Computed values

Crystal  Space group  System  Theory  Mean atomic volume [Å³ per atom]  expt.
NbNi2Si2  I4/mmm  -  HSE06  12.7  -
GeCO2Cl  C2/m  -  r2SCAN+rVV10  16.5  -
LiLaSn2O6  R3  -  GGA-PBEsol  12.5  -
CdAg2SnTe4  I-42m  -  MACE-MPA-0 (machine-learned potential)  35.1  -
TmBi2O4Br  P4/mmm  -  r²SCAN  17.2  volume 16.95 Å³/atom (diffraction)
Ti4NiCu  P4/mmm  -  vdW-DF3-opt2  14.7  -
L21 TaCo2Ga  -  -  PET-OMat-S (machine-learned potential)  13.2  volume 12.99 Å³/atom (diffraction)
ZrNbSe4  P2/m  -  rVV10  24.2  -
TaVMn  Imma  -  GGA-PBEsol  13.6  -
AlB6N4P3  R3m  +3% (0001) biaxial strain  MACE-MPA-0 (machine-learned potential)  9.3  -
RbLiZrF6  P312  -  r²SCAN  17.2  -
PbTiO3  P21/m  -3% biaxial strain in the (100) plane  r2SCAN-L  14.8  unstrained PbTiO3 (P4mm): volume 12.63 Å³/atom (diffraction)